First-principles data

Compound, Space group, System, Method, Remark, Result, lab value
rhombohedral Ni₃Rh₂, R3̄m, -, SevenNet-l3i5 (machine-learned potential), -, G_Hill 77.72 GPa; Hill Young's modulus E_H 208.6 GPa; elastic tensor component C11 350.3 GPa; elastic tensor component C12 170.2 GPa; elastic tensor component C13 137.6 GPa; elastic tensor component C33 383.6 GPa, -
hexagonal NaPZn, P6₃/mmc, "zinc-site lithium, substitution level 1/8", DFT-HSE06, "doubtful: a missing or small moment may come from starting with too little spin, or none", theoretical maximum gap around the Fermi energy 1.889 eV; total spin magnetic moment of the cell 0.000 Bohr magnetons; highest spin moment of any atom 0.000 Bohr magnetons, -
trigonal P₂Pt₂SrY, P3̄m1, "neutral missing yttrium atom, 24-atom simulation cell", DFT-PBEsol, -, mean density of states in a window of roughly ±0.4 eV centred on E_F 0.540 states/eV per atom, -
hexagonal HfZr₂, P6/mmm, "neutral zirconium antisite on the hafnium site, supercell size: 36 atoms, chemical potential limit: Zr-rich", r²SCAN+SOC, doubtful: it includes the strain energy of another functional's geometry, defect formation energy 0.0 eV, -
monoclinic ordered W₀.₂₅Mo₀.₇₅P₁.₅As₀.₅, Cm, -, AM05+U, -, mean density of states in a window of roughly ±0.4 eV centred on E_F 0.166 states/eV per atom, -
trigonal Ag₅Au₃PdSn₃, P3m1, -, DFT-PBEsol, -, mean density of states in a window of roughly ±0.4 eV centred on E_F 0.339 states/eV per atom, -
orthorhombic Ag₃GeTe₄, Pmn2₁, -, PET-OMAD-S (machine-learned potential), -, atomic volume 30 A^3/atom, -
monoclinic Ag₃AuCu, C2/c, -, GAM, doubtful: it includes the strain energy of another functional's geometry, alloy formation enthalpy from the Immm parent compounds Au₂Ag₃ and Cu₂Ag₃ -3.019 meV per atom, -
tetragonal Nb₅Se₄, I4/m, -, WC, -, mean density of states in a window of roughly ±0.4 eV centred on E_F 0.550 states/eV per atom, -
rhombohedral Bi₂SSe₂, R3m, "2D sheet, 2 monolayers", r²SCAN+rVV10, -, theoretical E_g^dir 0.824 eV, -
orthorhombic CoIr₂Mo, Cmcm, "neutral cobalt antisite on the iridium site, 32-atom cell, μ_i = μ_i(pure element)", BEEF-vdW, doubtful: it includes the strain energy of another functional's geometry, defect formation energy 0.3 eV, -
hexagonal TeZn, P6₃mc, "zinc-site niobium, substitution level 1/18", DFT-HSE06, -, theoretical maximum gap around the Fermi energy 0.804 eV; total spin magnetic moment of the cell 3 Bohr magnetons; highest spin moment of any atom 1.860 Bohr magnetons, "TeZn (P63mc): band gap 2.3 eV (nanostructure, micro-photoluminescence of single nanowires at room temperature)"
tetragonal Al₃MoRu₄, P4/mmm, "neutral missing aluminum atom (site 2 of 3), 32-atom simulation cell", mTASK, -, mean density of states in a window of roughly ±0.4 eV centred on E_F 0.481 states/eV per atom, -
tetragonal CuHfPd₂, I4/mmm, "(1 0 0)-oriented surface, film 9.8 angstroms in thickness", DFT-HSE06, doubtful: it includes the strain energy of another functional's geometry, γ_surf 2.0 J/m^2, -
rhombohedral Pd₄Rh, R3̄m, "(101̄1)-oriented surface, film 9.4 angstroms in thickness", DFT-r2SCAN, -, γ_surf 1.9 J/m^2, -
monoclinic BiRuSb, P2₁/c, -, MACE-MPA-0 (machine-learned potential), -, G_Hill 53.34 GPa; Hill Young's modulus E_H 134.4 GPa; Poisson's ratio (Voigt–Reuss–Hill average) 0.260; polycrystalline longitudinal sound velocity 4.002 km s⁻¹; transverse acoustic velocity v_T in polycrystalline form 2.279 km s⁻¹; Debye temperature (elastic) 264.2 K, -
triclinic BiSe₄Te, P1̄, "2D sheet, 3 monolayers", DFT (LDA), -, cleavage energy 0.3 J/m^2, -
trigonal InLaNi, P31m, "nickel-site gold (6-fold site), substitution level 1/9", r²SCAN+rVV10, -, mean density of states in a window of roughly ±0.4 eV centred on E_F 0.662 states/eV per atom, -
orthorhombic CrV₅, Cmmm, "(1 0 0)-oriented surface, film 8.3 angstroms in thickness", r²SCAN+rVV10, -, mean density of states in a window of roughly ±0.2 eV centred on E_F 1.350 states/eV per atom, -
MgNbCo2, P4/mmm, "(110) surface, 8.6 Å film", DFT-HSE06, -, mean density of states in a window of roughly ±0.2 eV centred on E_F 0.438 states/eV per atom; spin polarisation of the electronic states near the Fermi level -9.42 %; highest spin moment of any atom 1.647 Bohr magnetons, -
rhombohedral O₃SiSr, R3̄m, -, DFT-HSE06, -, volumetric mass density 5.090 g/cm3; mean nearest-neighbor separation 1.957 Å; length of lattice vector a 5.317 Å; length of lattice vector c 19.63 Å; avg. distance from Sr to its 12 NNs 2.704 Å, "O3SiSr (monoclinic, C2/c): density 3.65 g/cm³"
VNi3, Pmmn, "(100) surface, 4.0 Å film", DFT-PBEsol, -, mean density of states in a window of roughly ±0.2 eV centred on E_F 1.228 states/eV per atom, -
monoclinic O₈Sr₂Zr₃, C2/m, -, rigid-ion Morse (force field), -, G_Hill 39.69 GPa; Hill Young's modulus E_H 105.1 GPa; Poisson's ratio (Voigt–Reuss–Hill average) 0.324; polycrystalline longitudinal sound velocity 5.733 km s⁻¹; transverse acoustic velocity v_T in polycrystalline form 2.926 km s⁻¹; Debye temperature (elastic) 388.2 K, -
monoclinic LuO₄Y, Cm, "(0 1 0)-oriented surface, film 3.6 angstroms in thickness", HSEsol+SOC, -, EA 1.6 eV, -